PBE+U gives Sr4Fe2In2O9 (No. 69) a largest on-site spin moment of 3.670 Bohr magnetons. GGA-PBE gives zeta′-Au5Sn a cell volume per atom of 18.9 Å3/atom. Experimentally, it has a volume of 17.88 Å³/atom (diffraction). r²SCAN gives δ-molybdenum mononitride (No. 186) a N(E) within ~0.4 eV of E_F of 0.383 states/eV per atom. HSE06@PBE predicts that InGaO3 (I4/mcm) has a calculated minimum direct energy gap of 1.812 eV. Experimentally, InGaO3 (β-Ga2O3 type, C2/m) has a band gap of 3.3 eV (approximate).